Simulation summary

C49 TiSi2 (No. 63), Ge_Si (next to 4 Si and 4 Ti), 5% Ge by GGA-PBE -> lattice constant a 3.554 Å, lattice constant b 13.61 Å, lattice constant c 3.585 Å, mean distance from the doped site to its 8 nearest neighbours 2.630 Å, change in volume per atom 0.733 %
Ge7C (No. 156), Va_Ge^0 (site 7 of 7), 32-atom cell by GGA-PBEsol -> density of states within about 0.4 eV of the Fermi level 0.240 states/eV per atom
B27 TiSi(100) slab, 9.8 Å film by rVV10 -> work function 3.25 eV
rock-salt ZrC by MACE-MPA-0 (machine-learned potential) -> shear modulus (Hill average) 187.9 GPa, Young's modulus (Hill average) 459.7 GPa, elastic constant C11 528.3 GPa, elastic constant C12 151.6 GPa, elastic constant C44 187.5 GPa; vs measured: shear modulus 178 GPa (B1, 300 K), Young's modulus 402 GPa (nanoindentation), C11 472 GPa (single crystal, 298 K, carbon-deficient, ZrC0.89 to ZrC0.94), C12 98.7 GPa (rock salt, single crystal), C44 159.3 GPa (single crystal, 298 K, carbon-deficient, ZrC0.89 to ZrC0.94)
MgSn5O6 (Pmm2), sheet, 2 layers by HSE06@PBE (remark: doubtful) -> electron affinity 2.72 eV
CoAl2 (P-3m1) by GGA-PBE -> density of states within about 0.4 eV of the Fermi level 0.728 states/eV per atom, spin polarisation near the Fermi level -41.51 %, largest spin moment on one atom 1.433 μB
NiCdSb4 (No. 14) by SevenNet-l3i5 (machine-learned potential) -> volume 25.0 Å³ per atom
Ag3AuS2(0001) slab (No. 155), 5.5 Å film by LAK -> calculated band gap 0.52 eV
Cu4TiS4 (I-42m) by GGA-PBE -> volume 17.7 Å³ per atom
HfRe2(10-10) slab (No. 194), 13.6 Å film by GGA-PBEsol -> work function 4.13 eV
Ti2GeSi3 (P2/c), (001) surface, 6.4 Å film by GGA-PBEsol -> mean distance to the nearest neighbour 2.556 Å, distance between the film's outermost nuclei 4.509 Å, shortest distance between two atoms 2.493 Å
Cd2SeTe(11-20) slab (No. 156), 4.5 Å film by HSEsol -> electron affinity 3.38 eV
Mn2Fe4CoNi (No. 99) by GGA-PBEsol -> magnetic moment 1.93 μB per atom
LiFeN (No. 186) by GGA-PBEsol (remark: without LO-TO splitting) -> highest zone-center phonon 750 cm⁻¹
TiWRu2 (P4/mmm) by GGA-PBEsol -> volume 14.3 Å³ per atom
PdPtS2 (P2/m), (100) surface, 9.2 Å film by GGA-PBE -> mean distance to the nearest neighbour 2.300 Å, distance between the film's outermost nuclei 7.502 Å, shortest distance between two atoms 2.267 Å